Computed values

With HSE06, we obtain for Ta3CoBi [P21/m] an electronic DOS in a window of about ±0.2 eV centered on the Fermi energy of 0.409 states/eV per atom.

With HSE06, we obtain for AgPd2Zn [Fm-3m] (started as I4/mmm) an electronic DOS in a window of about ±0.2 eV centered on the Fermi energy of 0.135 states/eV per atom, a Voigt–Reuss–Hill shear modulus of 31.07 GPa, a polycrystalline Young's modulus (Hill) of 86.54 GPa, an elastic constant C11 of 149.5 GPa, an elastic constant C12 of 126.4 GPa and an elastic constant C44 of 58.62 GPa.

With HSE06+D3(BJ), we obtain for NaMnAs [P4/nmm] (remark: not the ground state) an electronic DOS in a window of about ±0.2 eV centered on the Fermi energy of 0.230 states/eV per atom, a spin polarization P close to the Fermi level of -16.17 % and a maximum local spin moment of 3.863 μB. Experimentally, NaMnAs (P4/nmm) has an ordered moment of 4.01 μB (for Mn, at 14 K, by neutron diffraction).

With AM05, we obtain for Sn2Pb3Si3 [Amm2] (-1.5% isotropic strain within the (001) plane) (remark: doubtful: the k-mesh, or the interpolation on it, may be too coarse) an electronic DOS in a window of about ±0.2 eV centered on the Fermi energy of 0.130 states/eV per atom.

With r2SCAN, we obtain for ordered AmOBr0.5Cl0.5 [P4mm] (+3% isotropic strain within the (100) plane) (remark: doubtful) an electronic DOS in a window of about ±0.2 eV centered on the Fermi energy of 0.638 states/eV per atom and a spin polarization P close to the Fermi level of 100 %.

With PBEsol, we obtain for HfZr4CN4 [R3m] an electronic DOS in a window of about ±0.2 eV centered on the Fermi energy of 0.308 states/eV per atom.

With optB88-vdW, we obtain for Ta2WGe2 [P4/mbm] an electronic DOS in a window of about ±0.2 eV centered on the Fermi energy of 0.565 states/eV per atom.

With LDA, we obtain for PdPt4 [C2/m] an electronic DOS in a window of about ±0.2 eV centered on the Fermi energy of 1.903 states/eV per atom.

Calculations on InBiS2 [C2/m] with r2SCAN yield an electronic DOS in a window of about ±0.2 eV centered on the Fermi energy of 0.139 states/eV per atom.

Calculations on CoCu2Al2 [I4/mmm] with PBEsol yield an electronic DOS in a window of about ±0.2 eV centered on the Fermi energy of 0.925 states/eV per atom, a spin polarization P close to the Fermi level of -59.59 % and a maximum local spin moment of 1.575 μB.

Calculations on ZrTaS2Te2 [P3m1] (-2.4% uniaxial strain along [1-100]) with r2SCAN+D3(BJ) yield an electronic DOS in a window of about ±0.2 eV centered on the Fermi energy of 0.544 states/eV per atom, a strain energy E_s of 3.661 meV atom⁻¹ and a σ_uniaxial (tensile > 0) of -2.119 GPa.

Calculations on RuPt4NiAl4 [Amm2] with r2SCAN yield an electronic DOS in a window of about ±0.2 eV centered on the Fermi energy of 0.414 states/eV per atom, a spin polarization P close to the Fermi level of -14.54 % and a maximum local spin moment of 0.567 μB.